Calculated properties

* Ir6PbGe5 (R32): SevenNet-0 (machine-learned potential) heat of formation -0.25 eV atom⁻¹
* K$_{2}$MoBr$_{6}$ (R$\bar{3}$, No. 148): TM total magnetic moment per atom 0.22 μ_B/atom
* Cu3AsTe4 (P-43m), at 0.5 GPa: SevenNet-0 (machine-learned potential) cell volume per atom 27.2 Å³/atom
* Cu$_{2}$HgSiSTe$_{2}$Se (Cm, No. 8): PET-OMat-S (machine-learned potential) cell volume per atom 25.1 Å³/atom
* WIr5Al4 (P4/mmm): PBEsol B$_{0}$ 264 GPa
* Ti$_{2}$V$_{3}$C$_{4}$ (C2/m, No. 12), P = 12 GPa: PBEsol (remark: without LO-TO splitting) maximum zone-center phonon frequency (no LO-TO splitting) 786 1/cm
* Al$_{2}$InBNP$_{3}$ (Cm, No. 8): r2SCAN (remark: doubtful: the gap is so narrow that the bands may be inverted) m$_{e}$* 0.12 mₑ
* wurtzite CdSe, +1.5% strain applied along the [11$\bar{2}$0] axis: TPSS theoretical minimum direct energy gap 0.793 eV; vs experiment: unstrained CdSe (hexagonal, P63mc): band gap 1.7 eV
* CsAgBr$_{2}$ (R$\bar{3}$m, No. 166): PBEsol lowest optical-branch frequency at the BZ center (negative for an imaginary mode) 48.75 1/cm, orientationally averaged electronic relative permittivity ε$_{r}$,∞ 3.997, direction-averaged n(0) 1.999, double refraction (n$_{e}$ − n$_{o}$) -0.080
* scheelite-type AgTcO4 (I41/a): PBEsol mass density 5.721 g/cm3, avg. NN distance r$_{NN}$ 1.844 Å, unit-cell edge length a 5.258 Å, c-axis length 11.33 Å, mean distance between the silver site and the 8 closest atoms 2.496 Å; vs experiment: a = 5.319, c = 11.875 Å (scheelite, X-ray diffraction)
* TiInSeS (R3m, No. 160), lattice fixed to that of ZrInSeS: r2SCAN (remark: without LO-TO splitting) maximum zone-center phonon frequency (no LO-TO splitting) 318 1/cm
* ZrIrCuIn (F-43m): MACE-MPA-0 (machine-learned potential) lowest optical-branch frequency at the BZ center (negative for an imaginary mode) 78.61 1/cm
* YRu$_{2}$GeP (I4mm, No. 107): r2SCAN cell volume per atom 16.6 Å³/atom
* YAu5 (P-62m): PBEsol electron-phonon resistivity at 300 K 25.4 μΩ cm
* SrCaHgF6 (Imm2): PBEsol static dielectric constant ε$_{0}$ 9.3
* Mg$_{3}$Zn$_{2}$S$_{3}$Se$_{2}$ (R3m, No. 160): LDA cell volume per atom 22.2 Å³/atom
* NiO (R$\bar{3}$m, No. 166): PBEsol+SOC total magnetic moment per atom 0.00 μ_B/atom
* Zn$_{2}$Al$_{2}$Se$_{5}$ (P$\bar{3}$m1, No. 164): PBEsol+D3(BJ) cell volume per atom 21.1 Å³/atom
* MgZn4S3Te2 (I-4m2): PBEsol (remark: doubtful) static dielectric constant ε$_{0}$ 9.9
* YSi (P2$_{1}$/m, No. 11): LDA cell volume per atom 20.6 Å³/atom
* Lu$_{2}$Sn$_{2}$O$_{7}$ (Fd$\bar{3}$m, No. 227): PET-MAD-S 1.6 (machine-learned potential) cell volume per atom 12.4 Å³/atom
* Mn$_{5}$HgS$_{2}$Te$_{4}$ (P3m1, No. 156), lattice fixed to that of Cd$_{5}$HgS$_{2}$Te$_{4}$: PBEsol+DMFT maximum PM-phase persistent d-shell moment 4.874 μB, maximum instantaneous local moment of a d shell 4.886 μB
* SrBi$_{2}$O$_{6}$ (P$\bar{3}$1m, No. 162): PBEsol lowest optical-branch frequency at the BZ center (negative for an imaginary mode) 81.66 1/cm, mean κ$_{lat}$ (T = 300 K) 5.096 W/(m K), lattice thermal conductivity perpendicular to the c axis at room temperature 6.078 W/(m K), c-axis phonon thermal conductivity κ$_{ph}$ at room temperature 3.131 W/(m K), κ$_{l}$,avg (300 K, no isotope scattering) 5.103 W/(m K)
* Sc$_{4}$AlGaN$_{2}$ (P$\bar{6}$m2, No. 187): PBEsol lowest optical-branch frequency at the BZ center (negative for an imaginary mode) 83.19 1/cm, phonon contribution to the basal-plane electrical resistivity at room temperature 25.41 μΩ cm, λ 0.620, average distance an electron travels between collisions at room temperature 4.045 nm
* Sr2GeSe4 (Ama2), -0.75% biaxial strain in the (001) plane: PBEsol theoretical band gap E$_{g}$ 1.62 eV; vs experiment: unstrained Sr2GeSe4 (Ama2): band gap 2.0 eV (optical)
* HfZrS$_{4}$ (P2/m, No. 10), under biaxial strain of -2.4% in the (001) plane: r²SCAN+D3(BJ) unit-cell edge length a 5.710 Å, length of lattice vector b 3.558 Å, c-axis length 6.354 Å, mass density 5.119 g/cm3, avg. NN distance r$_{NN}$ 2.530 Å, d$_{min}$(S–first shell) 2.520 Å
* IrPt (R$\bar{3}$m, No. 166): PBEsol (remark: without LO-TO splitting) maximum zone-center phonon frequency (no LO-TO splitting) 208 1/cm
* PdSiS3 (C2/m): optB88-vdW heat of formation -0.68 eV atom⁻¹
* MgHf$_{3}$O$_{4}$ (Pm$\bar{3}$m, No. 221): PBEsol lowest optical-branch frequency at the BZ center (negative for an imaginary mode) -330.4 1/cm
* NaMnCl3 (R-3), +1.5% biaxial strain in the (11-20) plane: optB86b-vdW largest atomic spin magnetic moment 4.440 μB
* Ag$_{2}$SrO$_{2}$ (C2/c, No. 15): RS-DDH+SOC theoretical band gap E$_{g}$ 3.02 eV
* RhPtNi$_{2}$Ge$_{2}$ (P4mm, No. 99): r2SCAN ρλ figure of merit for c-axis transport 15.86 10⁻¹⁶ Ω m²